| compound | space group | system | functional | remark | result | observed |
|---|---|---|---|---|---|---|
| Zn₂HgCd₅Se₈ | P3m1, no. 156 | - | revTPSS | - | calculated largest spacing between adjacent energy levels near the Fermi level 0.348 eV; calculated occupied-unoccupied gap 0.348 eV | - |
| InZnScO₄ | Imma, no. 74 | neutral point defect Va_In, calculated in a cell of 28 atoms | HSE06 | - | calculated largest spacing between adjacent energy levels near the Fermi level 2.324 eV; calculated occupied-unoccupied gap 0.181 eV; M_tot per cell 3 Bohr magnetons; highest spin magnetic moment among all atomic sites 0.467 Bohr magnetons | - |
| Cd₈Au₅ | I-43m, no. 217 | neutral point defect Cd_Au (13-fold site), calculated in a cell of 26 atoms | PBE | - | average outward breathing displacement of the defect's nearest neighbours 0.041 Å; maximum atomic displacement in the host lattice 0.158 Å | - |
| Cu₂Ni | - | (111)-cut slab, ~13 Å thick, outermost Cu replaced by V | PBE | - | mean nearest-neighbour distance 2.357 Å; vertical height h between the lowest and highest atoms 10.90 Å; distance from a substituent to the closest unsubstituted atom of the slab 2.321 Å | - |
| CoPt2Ni | Pmmm | - | PBE | - | a-axis length 2.703 Å; length of lattice vector b 3.676 Å; c-axis length 5.410 Å; volumetric mass density 15.69 g/cm3; mean nearest-neighbour distance 2.651 Å; shortest interatomic distance d_min 2.651 Å | - |
| fcc copper(111) surface | - | film thickness 10.3 Å | PBE | doubtful: it includes the strain energy of another functional's geometry | surface energy γ 1.5 J m-2 | Cu (Fm-3m): mean surface energy 1.7 J/m² (approximate, solid-vapour) |
| tetragonal strontium hafnate | I4/mcm, no. 140 | - | PBEsol | - | a-axis length 5.715 Å; c-axis length 8.270 Å; volumetric mass density 7.725 g/cm3; mean nearest-neighbour distance 2.174 Å; shortest interatomic distance d_min 2.068 Å | SrHfO3 (perovskite): density 7.74 g/cm³ (from unit-cell volume) |
| ZnS₂ (zinc disulfide) | Pa-3, no. 205 | (001)-oriented surface, film thickness 6.0 Å | HSE06@PBE | - | conduction band minimum below the vacuum level 3.4 eV | - |
| chalcopyrite copper aluminum ditelluride | - | - | PBE+D3(BJ) | - | calculated minimum direct energy gap 1.208 eV | band gap 2.06 eV |
| AlGaSb₂ | R3m, no. 160 | point defect Si_Ga, substituted fraction x = 1/7 | PBE | - | a-axis length 4.406 Å; c-axis length 21.60 Å; average bond length at the dopant site (4 nearest neighbors) 2.667 Å; per-atom volume change ΔV/V0 0.386 % | - |
| Bi₄CdCaO₁₂ | Pm, no. 6 | - | r²SCAN | - | reciprocal of the direction-averaged inverse hole effective mass 2.221 m_e; maximum phonon frequency at Γ (simulation cell) 649.8 cm⁻¹ | - |
| Mo₂TeS₃ | Cm, no. 8 | 2D form, 1 ML | PET-OMat-S+D3(BJ) (machine-learned potential) | - | cleavage energy 0.5 J m-2 | - |
| Zr3Si | P42/n | - | PBEsol | - | density of electronic states g(E) within roughly 0.4 eV on either side of the Fermi level 0.970 states/eV per atom | - |
| CoNbO4 | C2/m | (100) surface, 5.8 Å film | PBEsol | - | surface energy γ 1.0 J m-2 | - |
| Ga₃Al₃Sb₃Bi₂As | Cm, no. 8 | - | PBE | - | average bond length from Bi to its 4 closest atoms 2.766 Å; average bond length from As to its 4 closest atoms 2.524 Å | - |
| In4Se3S | C2/m | - | r2SCAN+D3(BJ) | - | a-axis length 34.34 Å; length of lattice vector b 3.984 Å; c-axis length 6.896 Å; volumetric mass density 5.229 g/cm3; mean nearest-neighbour distance 2.599 Å; angle between the a and c axes of the conventional cell 101.4 deg | - |